1. wurtzite magnesium sulfide (P6_3mc), +1.6% biaxial strain in the (0001) plane: PBEsol static dielectric constant 7 [observed: unstrained MgS (rock salt, Fm-3m): static permittivity 11]
2. Cs3BiCl6 (Fm-3m): HSE06@PBE calculated electronic band gap 4.9 eV
3. PdPt3 (Pmmm): TPSS density of states within about 0.2 eV of the Fermi energy 1.770 states/eV per atom, average Fermi velocity 3.062 10⁵ m/s
4. FeCoSi4 (R-3m), -2.4% uniaxial strain along [1-100]: SCAN calculated electronic band gap 0.0 eV
5. Sr2ZrSnO6 (I4/m), +0.75% biaxial strain in the (001) plane: PBE0@PBE calculated electronic band gap 6.7 eV
6. rock-salt tin antimonide (Fm-3m): PBEsol mean atomic volume 28 Å^3/atom [observed: volume 28.79 Å³/atom (diffraction)]
7. magnesium arsenide (Mg3As2) (Pn-3m), +2.4% biaxial strain in the (001) plane, other dimensions held: PET-OMat-S+D3(BJ) (machine-learned potential) elastic strain energy 10.08 meV per atom, average in-plane normal stress (+ tensile, − compressive) 2.763 GPa
8. PbCdSe2 (P3m1): PBEsol (remark: doubtful) me* 0.25 m₀
9. B1 indium nitride, -2.25% biaxial strain in the (001) plane, other dimensions held: PBEsol mean distance to the closest neighbouring atom 2.268 angstrom, shortest bond length from N to its first coordination sphere 2.268 angstrom, longest N–X distance (X = first-shell neighbor) 2.320 angstrom
10. WPt3SSe7 (P3m1): LDA ΔEf -0.3 eV per atom
11. silver(I,III) oxide (AgO) (P4_2/mmc): PBEsol (remark: without LO-TO splitting) highest phonon wavenumber at q = 0 (without LO–TO splitting) 474 1/cm
12. Ga2AlSbAs2 (Pm): r2SCAN directionally averaged hole effective mass (harmonic mean) 0.137 m₀
13. Pb2Sn4SSe5 (Cm), -0.5% uniaxial strain along [001]: HSE06@PBE (remark: doubtful: the step to a band edge, which was taken from another method's bands, may not hold here) calculated minimum direct band gap 0.273 eV
14. TiNbRu4Al2 (P4/mmm), +2% biaxial strain in the (001) plane, other dimensions held: r2SCAN density of states within about 0.2 eV of the Fermi energy 0.632 states/eV per atom, elastic strain energy 17.85 meV per atom, average in-plane normal stress (+ tensile, − compressive) 9.982 GPa
15. In5GaN6 (Pmm2), +4.5% biaxial strain in the (001) plane: GFN1-xTB (tight binding) elastic strain energy 21.32 meV per atom, average in-plane normal stress (+ tensile, − compressive) 4.518 GPa
16. CdMn2Te3 (P3m1), +1% uniaxial strain along [0001]: MACE-MPA-0 (machine-learned potential) mean atomic volume 26 Å^3/atom
17. AlBNSb (P3m1): PBEsol ΔEf -0.2 eV per atom
18. ordered Cd0.5Hg0.5S (P-4m2): PBE+D3(BJ) lowest optical phonon frequency at Γ (imaginary shown as negative) 30.51 1/cm
19. Mg3CdO4 (Pm-3m), +2% biaxial strain in the (110) plane: HSE06 calculated minimum direct band gap 4.388 eV
20. CrPtTe4 (P2/m), at 8 GPa: LDA total magnetic moment per atom 0.4 Bohr magnetons per atom
21. HfTi3VN5 (R3m): r2SCAN density of states within about 0.2 eV of the Fermi energy 0.483 states/eV per atom
22. BiScO3 (R3c): LDA (VWN) calculated minimum direct band gap 3.157 eV
23. behierite (BTaO4): SevenNet-l3i5 (machine-learned potential) (remark: without LO-TO splitting) highest phonon wavenumber at q = 0 (without LO–TO splitting) 952 1/cm
24. Bi2FeAlO6 (P4/mmm): PW91 (remark: doubtful) max. atomic spin moment ms 2.245 μB